Simulation summary

According to SCAN+rVV10, tetragonal ZnGa2SiAs4 (I-42m) has a computed energy band gap of 1.16 eV.
According to WC, rhombohedral Cd3Mg2S3Se2 (R3m) has a computed energy band gap of 1.38 eV.
At the r²SCAN level, trigonal ScInW2O8 (P-3m1) (at 2 GPa) shows a static εr of 14.2.
According to PET-MAD-S 1.6 (machine-learned potential), tetragonal Re3Si4 (I4/mmm) (at 16 GPa) has a min. optical phonon freq. at Γ (imag. as negative) of 96.23 1/cm.
According to r²SCAN, monoclinic BaSnS3 (C2/m) has a min. optical phonon freq. at Γ (imag. as negative) of 44.73 1/cm.
At the r²SCAN level, In4GaAs5 (Imm2) (-3% uniaxial strain along [100], other dimensions held) (remark: without LO-TO splitting) shows a top zone-centre optical mode of 254 1/cm. In the lab, unstrained In0.8Ga0.2As (alloy, F-43m) shows a highest zone-centre phonon of 250 cm⁻¹ (far-infrared reflectivity).
According to PET-OMAD-S+D3(BJ) (machine-learned potential), Rb4SSe (R-3m) (remark: without LO-TO splitting) has a top zone-centre optical mode of 172 1/cm.
According to PBEsol, trigonal BaSr2Al2MoO9 (P-3m1) has a cell volume per atom of 11.5 Å³ per atom.
According to SCAN+rVV10, CuNbF6 (Fm-3m) has an electron effective mass of 3.50 m_e.
According to PET-OMAD-S (machine-learned potential), rock salt InSb has a cell volume per atom of 27.4 Å³ per atom. As measured, InSb (F-43m) has a volume of 34.12 Å³/atom (diffraction).
According to r²SCAN, rhombohedral MgPb2ZnTe4 (R3m) has an orientationally averaged effective hole mass (harmonic average) of 0.602 m_e.
At the PBEsol level, tetragonal Ti2Nb2CN3 (P4mm) shows a min. optical phonon freq. at Γ (imag. as negative) of 150.4 1/cm.